{"formula": "Nb12Sn3Sb", "sg": "Pmmm, no. 47", "xc": "r2SCAN meta-GGA", "elastic constant (C11) [GPa]": 249, "elastic constant (C12) [GPa]": 134, "elastic constant (C13) [GPa]": 135, "elastic constant (C22) [GPa]": 248, "elastic constant (C23) [GPa]": 139, "elastic constant (C33) [GPa]": 247}
{"formula": "FrF3", "sg": "P2_12_12_1, no. 19", "xc": "r2SCAN shifted to the HSE06 gap", "refractive index at 589 nm (along a)": 1.94, "refractive index at 589 nm (along b)": 1.93, "refractive index at 589 nm (along c)": 1.53}
{"formula": "MgGa3Al", "sg": "Cmce, no. 64", "xc": "r2SCAN meta-GGA", "theoretical band gap [eV]": 0.00}
{"formula": "brannerite-type ZnV2O6", "xc": "GW (G0W0@r2SCAN)", "theoretical band gap [eV]": 4.05, "observed": "band gap 2.09 eV (powder, diffuse reflectance)"}
{"formula": "MnSbS2", "sg": "P2/c", "xc": "r2SCAN meta-GGA", "nearest neighbours (Mn–S) [Å]": 2.35, "nearest neighbours (Sb–S) [Å]": 2.74}
{"formula": "HoRuSi", "sg": "Pnma, no. 62", "xc": "r2SCAN meta-GGA", "elastic constant (C44) [GPa]": 70.1, "elastic constant (C55) [GPa]": 46.6, "elastic constant (C66) [GPa]": 85.4}
{"formula": "ZnGa2GeN4", "sg": "I-42m, no. 121", "xc": "r2SCAN shifted to the HSE06 gap", "refractive index at 589 nm (across c)": 2.32, "refractive index at 589 nm (along c)": 2.33}
{"formula": "monoclinic BaBiO3", "sg": "C2/m, no. 12", "xc": "r2SCAN meta-GGA", "gap slope with pressure [meV/GPa]": 2.0, "theoretical gap slope with log volume [eV]": -0.24, "theoretical least direct gap slope with log volume [eV]": -1.31, "hydrostatic bulk modulus [GPa]": 118, "observed": "bulk modulus 157 GPa (high-pressure X-ray diffraction)"}
{"formula": "Pd2Bi", "sg": "Cmc2_1, no. 36", "xc": "r2SCAN meta-GGA", "states at Fermi level with spin-orbit coupling [per eV per atom]": 0.26}
{"formula": "FrSeF6", "sg": "R-3m, no. 166", "xc": "HSE06 hybrid DFT", "sizes of the largest moments within atomic spheres (Se) [μB]": 0.16, "sizes of the largest moments within atomic spheres (F) [μB]": 0.13}
{"formula": "Tb2Ni12P7", "sg": "P-6, no. 174", "xc": "r2SCAN meta-GGA", "bulk modulus [GPa]": 186}
{"formula": "Y6TeSe5", "sg": "C2/m, no. 12", "xc": "r2SCAN+rVV10", "plasma frequency [eV]": 3.91, "rms Fermi velocity [×10⁵ m/s]": 5.86, "resistivity times mean free path [×10⁻¹⁶ Ω m²]": 20.1, "lowest plasma frequency [eV]": 3.04, "highest plasma frequency [eV]": 4.38, "resistivity times mean free path along best axis [×10⁻¹⁶ Ω m²]": 16.5}